Simulation summary

ScHf2Zr2 (C2/m) was studied in rev-vdW-DF2, where its cell volume per atom equals 22.3 Å3/atom.
Within GGA-PBEsol, Sc₄PAs₃ (Cmmm, orthorhombic) (uniaxially strained by -3% along [010]) is found to have a softest optical mode frequency at q = 0 (negative if unstable) of 118.9 1/cm.
Within GGA-PBEsol, Pb₄SSe₂Te (P2/m, monoclinic) ((001)-plane biaxial strain: -1.6%) is found to have a theoretical Eg of 0.00 eV.
Within GGA-PBEsol, MgZnO2 (P4/mmm) (-3% uniaxial strain along [110]) is found to have a softest optical mode frequency at q = 0 (negative if unstable) of 166.8 1/cm, a mean κ_lat (T = 300 K) of 17.90 W/(m K), an in-plane (⊥ c) lattice thermal conductivity at 300 K of 19.25 W/(m K), a lattice thermal conductivity in the c direction at 300 K of 15.20 W/(m K) and a mean phonon thermal conductivity κph at 300 K, excluding phonon-isotope scattering of 18.40 W/(m K).
Within HSE06, CaZnGa (P63/mmc) is found to have a softest optical mode frequency at q = 0 (negative if unstable) of 33.07 1/cm.
Within PET-OMat-S (machine-learned potential), Ti₄ZrRh (P4/mmm, tetragonal) is found to have an elastic stiffness c44 of 51.02 GPa, a Hill-averaged Poisson ratio of 0.339, a longitudinal sound speed in the polycrystalline material of 5.187 km s⁻¹, a polycrystalline shear wave velocity of 2.560 km s⁻¹ and a Debye characteristic temperature from elastic data of 330.1 K.
MgCdZn₂O₄ (I4̄m2, tetragonal) ((001)-plane biaxial strain: +3%) was studied in HSE06, where its theoretical lowest direct bandgap equals 3.362 eV.
Within optB86b-vdW, Fe₂Co (Fd3̄m, cubic) is found to have a DOS within ~0.2 eV of EF of 1.320 states/eV per atom, a spin polarisation in the vicinity of the Fermi level of -32.90 % and a maximum atom-resolved spin moment of 1.826 μB.
Within WC, TiAu4 (I4/m) (+1.5% uniaxial strain along [100], other dimensions held) is found to have a DOS within ~0.2 eV of EF of 0.689 states/eV per atom.
Within r²SCAN, Pd₃Si₂ (R3̄m, rhombohedral) ((0001)-plane biaxial strain: -1.2%) (remark: doubtful) is found to have an energy relative to the unstrained structure of 3.068 meV per atom.
Within GGA-PBEsol, Ru₂O₅ (C2/m, monoclinic) is found to have a B0 of 133 GPa.
chalcopyrite AgGaSe2 (I-42d) was studied in LDA, where its softest optical mode frequency at q = 0 (negative if unstable) equals 28.52 1/cm.
Ta2Nb3CN4 (P3m1) was studied in MACE-MPA-0 (machine-learned potential), where its B0 equals 357 GPa.
Ru2CuAl3 (Cmmm) (at 7.5 GPa) was studied in LDA, where its DOS within ~0.2 eV of EF equals 0.309 states/eV per atom.
Within r²SCAN, Al₃GaTe₆ (P1, triclinic) is found to have a direction-averaged hole mass mh (harmonic mean) of 0.695 m_e, a VRH shear modulus G of 16.76 GPa, an isotropic Young's modulus in the Voigt–Reuss–Hill (VRH) scheme of 41.29 GPa, a maximum phonon frequency at Γ (simulation cell) of 349.4 1/cm, a mixing enthalpy with respect to Imm2 Al₂Te₃ and Imm2 Ga₂Te₃ of 1.195 meV per atom and a Hill-averaged Poisson ratio of 0.232.
Within mBEEF, Nb2Pt3 (Immm) is found to have an E_form of -0.78 eV per atom.
TaWMo (Amm2, orthorhombic) was studied in WC (remark: doubtful: it includes the strain energy of another functional's geometry), where its E_form equals -0.11 eV per atom.
Within LDA, Cd₂Ga₂O₅ (R3m, rhombohedral) (remark: doubtful: it includes the strain energy of another functional's geometry) is found to have an E_form of -1.67 eV per atom.
LiCu₃TiTe₄ (P4̄3m, cubic) was studied in HSE06 (remark: without LO-TO splitting), where its highest Γ-point phonon frequency equals 297 1/cm.
Ir₃ZnGa₂ (P4/mmm, tetragonal) was studied in r²SCAN (remark: without LO-TO splitting), where its highest Γ-point phonon frequency equals 255 1/cm.
RhPd₅ (P4/mmm, tetragonal) ((100)-plane biaxial strain: -1%) was studied in r²SCAN, where its cell volume per atom equals 14.6 Å3/atom.
BaSr3In4N4 (I4mm) was studied in AM05, where its DOS within ~0.4 eV of EF equals 0.201 states/eV per atom.
Within HSE06, Al2CO (P-4m2) is found to have a theoretical lowest direct bandgap of 2.341 eV.
Within r²SCAN, Sc₆RuP₂ (P6̄2m, hexagonal) is found to have a cell volume per atom of 19.2 Å3/atom.
Within HSE06+D3(BJ), Zr₄S₂Se₅Te (P3m1, trigonal) (remark: doubtful: it includes the strain energy of another functional's geometry) is found to have an E_form of -1.54 eV per atom.
Within HSE06, Sr2YSbO6 (C2/m) is found to have a ⟨d⟩ from the Y site to its 6 NNs of 2.223 Å.
Within r²SCAN, Ti₄Cu₃Hg (I4/mmm, tetragonal) is found to have a cell volume per atom of 15.1 Å3/atom.
Within r²SCAN, AgBi₂AsS₂ (I4̄m2, tetragonal) (P = 1 GPa) is found to have a softest optical mode frequency at q = 0 (negative if unstable) of 16.62 1/cm.
Ca₄PBiBr₂ (P2/m, monoclinic) was studied in r²SCAN, where its cell volume per atom equals 30.1 Å3/atom.
Within GFN1-xTB (tight binding), In₆NP₄As (P3m1, trigonal) (remark: without LO-TO splitting) is found to have a highest Γ-point phonon frequency of 406 1/cm.
Measurements on Na2ZrO3 (C2/c) find a formation enthalpy of -1686 kJ/mol (powder, 298.15 K, hydrofluoric-acid solution calorimetry). Na₂ZrO₃ (C2/c, monoclinic) was studied in GGA-PBEsol, where its E_form equals -2.54 eV per atom.
MgYPt₂ (Fm3̄m, cubic) was studied in GGA-PBEsol, where its E_form equals -0.96 eV per atom.